First-principles data

Task: estimate the r²SCAN shifted to the HSE06 gap result for Gd2MoO3(SeO3)3 (P-1).
Answer: refractive index at long wavelengths 2.05, electronic permittivity 4.21, refractive index at 589 nm 2.10, birefringence at long wavelengths 0.148, birefringence at 589 nm 0.175 and Abbe number 27

Task: estimate the r²SCAN shifted to the HSE06 gap result for monoclinic LaTaO4 (P21/c).
Answer: refractive index at long wavelengths 2.09, electronic permittivity 4.38, refractive index at 589 nm 2.14, birefringence at long wavelengths 0.033, birefringence at 589 nm 0.033 and Abbe number 34
When it is measured, the electronic permittivity is 4.63 (monoclinic P21/c, ceramic, 300 K, infrared reflectivity fit).

Task: estimate the r²SCAN shifted to the HSE06 gap result for orthorhombic TeSO4 (Ima2).
Answer: refractive index at long wavelengths 2.00, electronic permittivity 4.01, refractive index at 589 nm 2.06, birefringence at long wavelengths 0.219, birefringence at 589 nm 0.250 and Abbe number 22

Task: estimate the r²SCAN+rVV10 shifted to the HSE06 gap result for AmAtF (P4/nmm).
Answer: refractive index at long wavelengths 2.22, electronic permittivity 4.95, refractive index at 589 nm 2.39, birefringence at long wavelengths 0.109, birefringence at 589 nm 0.134 and onset of direct absorption at 1 per μm 2.58 eV